Computed values

HfNb3N4 (P-6m2), -1.5% biaxial strain in the (10-10) plane by DFT-PBEsol -> average volume per atom 10 Å^3/atom
cubic SiC (#225), in the unit cell of GeC by PET-OMAD-S (machine-learned potential) -> bulk modulus B 84 GPa; vs measured: unstrained SiC (phase not stated): bulk modulus = 220 GPa (approximate)
BP (F-43m), on the lattice of BAs by r²SCAN+D3(BJ)-ATM (remark: without LO-TO splitting) -> highest-frequency Γ mode without LO–TO splitting 701 cm-1; vs measured: unstrained BP (zinc blende, F-43m): highest zone-centre phonon = 794 cm⁻¹ (300 K, Raman scattering)
monoclinic WSnO5 (#9), under uniaxial strain of -2% in the [010] direction by PET-OMat-S (machine-learned potential) -> average volume per atom 13 Å^3/atom
ZrHf3Se8, two-dimensional crystal by HSE03 -> ionization potential 6.0 eV
InGaAsSb (Pmm2) by DFT-PBEsol -> G_Hill 27.62 GPa, E_Hill 70.57 GPa
monoclinic Al5GaP3As3 (#8) by DFT-PBE -> ΔH_f -0.5 eV/atom
monoclinic NbTaSb2O10 (#6) by GLLB-SC -> average electron effective mass 0.58 m0
tetragonal AlIn4P5 (#82) by DFT-PBE -> average volume per atom 25 Å^3/atom
Rb2Ni3HfF12 (R-3m) by PBE+U -> ΔH_f -3.0 eV/atom
MnP2O7 (P63/m), spins alternating (0001) planes by DFT-PBEsol -> largest atomic spin magnetic moment 2.353 μ_B, ΔE vs. FM start 0.07 meV per Mn atom
monoclinic Ge2Si3 (#8) by DFT-PBE (remark: doubtful: it includes the strain energy of another functional's geometry) -> ΔH_f 0.0 eV/atom
orthorhombic NiCoSi2 (#26), biaxial ε_∥ = -0.8%, (001) plane by GFN1-xTB (tight binding) -> strain energy 0.836 meV atom⁻¹, mean biaxial stress (tension positive) -1.136 GPa
Ga4PAs3 (Amm2) by PET-OMAD-S (machine-learned potential) -> energy difference ΔE with respect to the Pmm2 ordered configuration 2.287 meV atom⁻¹
hexagonal ScLiO2 (#187) by DFT (LDA) -> ΔH_f -3.2 eV/atom
tetragonal SnTiBa2O6 (#123), under uniaxial strain of +2.4% in the [001] direction by HSEsol -> computed band gap 3.0 eV
monoclinic TiSiN2O (#9), under uniaxial strain of -1% in the [001] direction by DFT (LDA) -> computed band gap 2.4 eV
Cu2ZnGeTe4 (I-42m), +2% biaxial strain in the (100) plane, other dimensions held by PBE+D3(BJ) -> computed band gap 0.0 eV
rhombohedral Cd2SSe (#160) by DFT (LDA) -> ΔH_f -0.6 eV/atom
Mo2S2SeTe (P3m1), +1% uniaxial strain along [0001] by PBE+D3(BJ) -> computed direct band gap 0.522 eV
cubic GaN by r²SCAN+D3(BJ) -> energy relative to wurtzite 8.72 meV atom⁻¹
hexagonal Co6MgSi6 (#191) by SevenNet-l3i5 (machine-learned potential) -> bulk modulus B 192 GPa
rhombohedral Zn4MgS5 (#160) by PBE+D4 -> computed direct band gap 2.103 eV
monoclinic V2NbTaO10 (#6) by DFT (LDA) -> computed band gap 1.6 eV
orthorhombic AlIn2Sb2As (#44) by DFT-r2SCAN -> average volume per atom 31 Å^3/atom
In (C2/m) by LDA (VWN) -> density of states N(E) averaged over approximately E_F ± 0.4 eV 0.496 states/eV per atom
tetragonal NiCoFe2 (#123), biaxial ε_∥ = -2%, (001) plane by EAM (force field) -> strain energy 2.247 meV atom⁻¹, mean biaxial stress (tension positive) -1.510 GPa
tetragonal ZrSiO4 (#115) by DFT-PBE (remark: doubtful: it includes the strain energy of another functional's geometry) -> ΔH_f -2.6 eV/atom; vs measured: ZrSiO4 (phase not stated): formation enthalpy = -2034.7 kJ/mol (298 K)
trigonal MnCo2Fe3 (#164) by DFT (LDA) -> density of states N(E) averaged over approximately E_F ± 0.2 eV 1.507 states/eV per atom, spin polarization near the Fermi level -3.35 %, largest atomic spin magnetic moment 2.253 μ_B
RuCoPtNi (Pmmm), on the lattice of FeCoPtNi by WC -> net spin moment 0.5 μ_B/atom
hexagonal MoSnS4 (#187) by LAK (remark: doubtful: it includes the strain energy of another functional's geometry) -> ΔH_f -0.4 eV/atom
orthorhombic Zn3MgO4 (#38), under uniaxial strain of +0.75% in the [001] direction by CHGNet 0.3.0 (machine-learned potential) -> average volume per atom 13 Å^3/atom